Simulation summary

## CsAg2F7 [Pmc21]
DFT (r2SCAN) results
volume: 18.0 A^3/atom

## Fe15MoO24 [P3m1]
r2SCAN+U results
volume: 10.9 A^3/atom

## VFe2B2 [Cmmm]
DFT (r2SCAN) results
volume: 9.1 A^3/atom

## Li3GaP2 [P-4m2]
r2SCAN+rVV10 results
volume: 15.9 A^3/atom

## RbMgSiSe3 [Cm]
r2SCAN+rVV10 results
volume: 27.3 A^3/atom

## GdRh2S [Cmcm]
DFT (r2SCAN) results
volume: 18.7 A^3/atom

## NaNi2As2 [I4/mmm]
BEEF-vdW results
volume: 17.1 A^3/atom

## cryolite-type Na3YF6
DFT (r2SCAN) results
volume: 14.0 A^3/atom

## BaCdPb [P63/mmc]
DFT (r2SCAN) results
volume: 35.8 A^3/atom

## Li4Mn5O9 [P1]
DFT (r2SCAN) results
volume: 9.2 A^3/atom

## UAuP [P63/mmc]
DFT (PBE) results
volume: 20.3 A^3/atom

## BaMgS2 [Cmcm]
r2SCAN+rVV10 results
volume: 26.0 A^3/atom

## KCu4As2 [R-3m]
r2SCAN+rVV10 results
volume: 17.5 A^3/atom

## C2N4Se2 [C2/m]
r2SCAN+D4 results
volume: 15.9 A^3/atom

## La2BiSb [R-3m]
r2SCAN+rVV10 results
volume: 35.6 A^3/atom

## NaAcTc2O6 [Pmn21]
r2SCAN+rVV10 results
volume: 12.2 A^3/atom

## CoAl2CrO6 [R3]
DFT (PBE) results
volume: 9.1 A^3/atom

## Ca4NH5 [Immm]
DFT (r2SCAN) results
volume: 15.1 A^3/atom

## Bi2HfO4F2 [I4/mmm]
hybrid DFT (HSE06) results
volume: 13.2 A^3/atom

## Rb2MnF5 [P4/mmm]
hybrid DFT (HSE06) results
volume: 19.6 A^3/atom

## CsMnO3 [Pbcm]
DFT (r2SCAN) results
volume: 18.9 A^3/atom

## B2 HfRu [Pm-3m]
DFT (r2SCAN) results
volume: 16.9 A^3/atom
lab value: volume 16.90 Å³/atom (diffraction)

## RbLiCrO4 [P31c]
DFT (PBE) results
volume: 17.3 A^3/atom
lab value: RbLiCrO4 (P63): volume 16.92 Å³/atom (diffraction)

## CaMgF4 [I41/a]
DFT (r2SCAN) results
volume: 12.4 A^3/atom

## Ti3Te [Fm-3m]
DFT (r2SCAN) results
volume: 17.6 A^3/atom

## Sc2MnAu3 [C2/m]
DFT (r2SCAN) results
volume: 18.6 A^3/atom

## Y2Ni2Sn [P4/mbm]
DFT (r2SCAN) results
volume: 19.8 A^3/atom

## BaSe2 [P63/mmc]
HSE06+D3 results
volume: 37.6 A^3/atom
lab value: BaSe2 (C2/c): volume 33.10 Å³/atom (diffraction)

## RbLaTi2O6 [Pmm2]
DFT (r2SCAN) results
volume: 12.3 A^3/atom

## Gd2CrS4 [I-42d]
DFT (PBE) results
volume: 24.7 A^3/atom

## cubic KBH4 [F-43m]
DFT (r2SCAN) results
volume: 12.1 A^3/atom
lab value: KBH4 (P42/nmc): volume 12.01 Å³/atom (diffraction)

## MgCr2O2Cl4 [P21/c]
r2SCAN+rVV10 results
volume: 18.7 A^3/atom